Calculated properties

When La3Ni7B2 (R-3m) is calculated with r²SCAN, the formation energy from the elements is -0.36 eV atom⁻¹.
When copper(II) bromide (P21/c) is calculated with r2SCAN+rVV10, the total magnetic moment per atom is 0.00 μB per atom.
We ran r2SCAN+rVV10 on Pb(OH)4 (Pc) and found that its V/N is 9.2 Å³ per atom.
When HgFe2NbO6 (P-1) is calculated with r2SCAN+U, the formation energy from the elements is -1.90 eV atom⁻¹.
When Ta4NiB4S (Pmmn) is calculated with a learned potential, which relaxed it where DFT didn't, the volume after relaxation with a machine-learning potential only is 11.71 Å³ per atom, the MLFF formation energy at the MLFF-optimized geometry is -0.698 eV atom⁻¹ and the MLIP E_hull (MLIP-relaxed structure) is 151 meV atom⁻¹.
When LiMgP7 (P213) is calculated with r2SCANh, the V/N is 21.3 Å³ per atom.
We ran PBE+U on Mg2NiFeO4 (Cc) and found that its formation energy from the elements is -2.14 eV atom⁻¹.
When CeRu3B2 (P6/mmm) is calculated with r²SCAN, the V/N is 13.1 Å³ per atom. As measured, it has a volume of 13.19 Å³/atom (diffraction).
We ran r²SCAN on Sc3Os (Pm-3n) and found that its V/N is 19.6 Å³ per atom.
We ran r²SCAN on YFe3Co2 (Imm2) and found that its D_calc is 7.33 g/cm³, its E_hull (compound itself excluded from the hull) is 134 meV atom⁻¹, its cohesion energy is 4.62 eV atom⁻¹ and its total density of states (TDOS) at EF is 0.49 per eV per atom.
When AgAuIr2O4 (R-3m) is calculated with vdW-DF3-opt2, the formation energy from the elements is -0.43 eV atom⁻¹.
We ran PBEsol+U+V (U and V by linear response) on CuVF8 (P-1) (element: Cu) and found that its highest PBEsol+U+V on-site magnetic moment is 1.14 Bohr magnetons.